Relaxed structures from a DFT study of interstitial P in Te (P3121)

They can include metastable forms and reference structures, such as a clean host or a free molecule. Learned potentials proposed many of the starting structures, and made any amorphous part.

A periodic cell (PTe54, charge +2, atomic moments summing to 0.6 μB), relaxed in r2SCAN+rVV10:
55
Lattice="-13.4167 0 0 -6.7084 -11.6192 0 -6.7084 3.8731 11.8911" pbc="T T T"
Te -14.156 -8.824 0.019
P -16.373 -9.004 1.371
Te -3.28 -0.024 1.945
Te -7.816 -7.779 1.952
Te -9.991 -3.934 1.977
Te -5.587 -3.881 1.962
Te -14.354 -3.709 1.967
Te -7.675 -0.252 1.972
Te -12.24 -0.067 1.965
Te -12.212 -7.757 2.083
Te -16.533 -6.769 2.336
Te -9.59 -6.782 3.907
Te -11.743 -2.901 3.945
Te -7.343 -2.857 3.909
Te -16.2 -2.761 3.893
Te -9.451 0.854 3.897
Te -13.988 1.015 3.917
Te -5.053 0.957 3.917
Te -13.828 -6.706 4.097
Te -18.779 -6.492 4.179
Te -23.009 -8.939 5.939
Te -18.471 -8.736 5.93
Te -7.429 -5.026 5.936
Te -9.549 -1.179 5.942
Te -18.484 -1.148 5.931
Te -14.013 -1.085 5.929
Te -14.006 -8.88 6.029
Te -11.764 -5.034 5.981
Te -16.237 -4.843 5.958
Te -21.164 -7.871 7.873
Te -16.709 -7.63 7.898
Te -18.984 -3.882 7.919
Te -14.449 -3.825 7.929
Te -16.675 -0.041 7.914
Te -12.207 -0.031 7.9
Te -7.686 -0.044 7.888
Te -12.206 -7.762 7.987
Te -9.947 -3.932 7.963
Te -22.931 -6.849 9.839
Te -20.764 -2.729 9.759
Te -13.986 0.994 9.837
Te -9.49 1.127 9.764
Te -18.516 -6.727 9.876
Te -14.051 -6.691 9.857
Te -11.671 -2.913 9.928
Te -16.262 -2.815 9.853
Te -18.449 0.99 9.869
Te -25.156 -5.168 11.757
Te -9.461 -0.859 11.8
Te -11.769 2.75 11.847
Te -16.316 -4.953 11.876
Te -18.496 -1.111 11.884
Te -14.049 -1.118 11.857
Te -16.258 2.646 11.887
Te -7.345 2.795 11.863
